compound & symmetry & lab value & method & bulk modulus [GPa] \\
\hline
La$_2$SbN & No. 11 & - & DFT (r2SCAN) & 63 \\
Sc$_6$TeSe$_5$ & No. 12 & - & DFT (r2SCAN) & 81 \\
δ-Al$_3$Pd$_2$ & - & - & DFT (r2SCAN) & 141 \\
Ga$_2$Sr$_3$O$_6$ & No. 14 & - & DFT (r2SCAN) & 70 \\
triclinic copper tungstate & No. 2 & bulk modulus = 139 GPa (triclinic cuproscheelite, high-pressure powder x-ray diffraction) & r2SCAN+U & 125 \\
corundum-type gallium oxide & - & bulk modulus = 220 GPa (powder, synchrotron X-ray diffraction in a diamond-anvil cell) & DFT (r2SCAN) & 235 \\
Sc$_5$Sb$_3$ & No. 193 & - & DFT (r2SCAN) & 80 \\
stannite CuZn2GaSe4 & I-42m & - & DFT (r2SCAN) & 67 \\
Au$_3$Pd$_{12}$Sb & No. 123 & - & DFT (r2SCAN) & 172 \\
CaGeSe2 & P21/c & - & r2SCAN+rVV10 & 39 \\
YLiI$_4$ & No. 10 & - & DFT (r2SCAN) & 9 \\
V3Mn3Si2 & R3m & - & DFT (r2SCAN) & 208 \\